We ran HSE06 hybrid DFT on ZnAl4As4Se (R3m) and found that its computed E_g^dir is 2.442 eV and its hole effective mass (harmonic mean over directions) is 0.330 m0. We ran WC on the (110) surface of Na2LiRhH6 (Fm-3m) (7.6 Å film) and found that its computed E_g^dir is 2.709 eV. When a nanosheet of MoSSe (Pmmn) (2 monolayers) is calculated with HSE06+D3, the computed E_g^dir is 2.019 eV. We ran HISS on the (11-20) facet of cesium scandium cadmium bromide (CsScCdBr6) (P312) (10.5 Å thick) and found that its computed E_g^dir is 4.794 eV. In the lab, Ag2CdP2S6 (C2/c) shows a band gap of 2.49 eV (298 K, diffuse reflectance). We ran DFT-LDA on Ag2CdP2S6 (C2/c) and found that its computed E_g^dir is 1.645 eV. We ran HSE06 hybrid DFT on AgCuIn2Se2Te2 (C2) and found that its computed E_g^dir is 0.822 eV. We ran HSE06+D3 on a nanosheet of CaZnAsCl (R-3m) (1L) and found that its computed E_g^dir is 1.830 eV and its hole effective mass (harmonic mean over directions) is 0.225 m0. We ran DFT (PBEsol) on a (001) film of SrS (about 15 Å thick, with Zn for the outermost Sr) and found that its computed E_g^dir is 0.601 eV. When a nanosheet of Pt3Se4Te2 (Cm) (1L) is calculated with HSE06+D3(BJ), the computed E_g^dir is 1.576 eV. We ran HSE06 hybrid DFT on strontium platinum hydride (SrPtH4) (Immm) and found that its computed E_g^dir is 2.954 eV. When the (11-20) facet of calcium magnesium arsenide (CaMg5As4) (P-3m1) (8.6 Å thick) is calculated with r2SCAN+D4, the computed E_g^dir is 1.391 eV. We ran r2SCAN meta-GGA on the (001) facet of cesium gold telluride (CsAuTe) (Pmma) (21.8 Å thick) and found that its computed E_g^dir is 1.470 eV. When the (11-20) surface of LaOH (R-3m) (4.0 Å film) is calculated with HISS, the computed E_g^dir is 4.834 eV. When the (010) facet of CdGePAs (Cc) (8.2 Å thick) is calculated with DFT (PBEsol), the computed E_g^dir is 0.828 eV. When the (10-10) facet of barium palladium oxide (BaPdO3) (P63mc) (9.8 Å thick) is calculated with HISS, the computed E_g^dir is 4.441 eV. Experiment gives bulk Ca2CdAs2 (Cmc21) a band gap of 1.0 eV (UV/vis absorption). We ran HSE06 hybrid DFT on the (110) facet of calcium cadmium arsenide (Ca2CdAs2) (Cmc21) (12.4 Å thick) and found that its computed E_g^dir is 1.227 eV. When the (010) surface of K2W2O7 (P21/c) (6.9 Å film) is calculated with HSE12s, the computed E_g^dir is 4.668 eV. When the (11-20) facet of CaLaAsSe (R3m) (6.4 Å thick) is calculated with HISS, the computed E_g^dir is 1.013 eV. We ran HSE06 hybrid DFT on the (001) facet of silver selenate (Fddd) (15.7 Å thick) and found that its computed E_g^dir is 2.535 eV. When the (100) facet of silver trifluoride (Pnma) (8.6 Å thick) is calculated with HSE06 hybrid DFT (remark: doubtful), the computed E_g^dir is 0.553 eV. When the (001) facet of scheelite-type lithium scandium tetrafluoride (5.0 Å thick) is calculated with HSE12s, the computed E_g^dir is 9.917 eV. When the (100) surface of Mg2ZnN2 (C2/m) (18.5 Å film) is calculated with HSE06 hybrid DFT, the computed E_g^dir is 1.765 eV. When the (001) surface of Rb2CdF4 (I4/mmm) (6.9 Å film) is calculated with HSE06 hybrid DFT, the computed E_g^dir is 6.645 eV. When a sheet of ScI3 (R-3) (3 layers) is calculated with HISS, the computed E_g^dir is 3.861 eV. When the (11-20) facet of Cd4S3Te (R3m) (6.3 Å thick) is calculated with HSE06 hybrid DFT, the computed E_g^dir is 2.411 eV. When the (11-20) facet of In4PSb3 (R3m) (6.7 Å thick) is calculated with HSE06 hybrid DFT, the computed E_g^dir is 1.120 eV. When the (11-20) surface of InAlAsSb (P3m1) (4.3 Å film) is calculated with r2SCAN meta-GGA, the computed E_g^dir is 1.968 eV. When a nanosheet of Ga4Se3S (Cm) (1L) is calculated with rev-vdW-DF2, the computed E_g^dir is 2.112 eV. We ran r2SCAN meta-GGA on γ-H4NBr and found that its computed E_g^dir is 5.006 eV. In the lab, bulk SrBiO2Cl (Cmcm) shows a band gap of 3.5 eV (powder). We ran TM on the (010) surface of SrBiO2Cl (P21/m) (8.4 Å film) and found that its computed E_g^dir is 3.382 eV. When a nanosheet of barium diselenite (C2/c) (1L) is calculated with DFT-LDA, the computed E_g^dir is 3.427 eV. When the (11-20) facet of yttrium scandium nitride (Y2ScN3) (P-3m1) (6.7 Å thick) is calculated with DFT (PBEsol), the computed E_g^dir is 1.146 eV.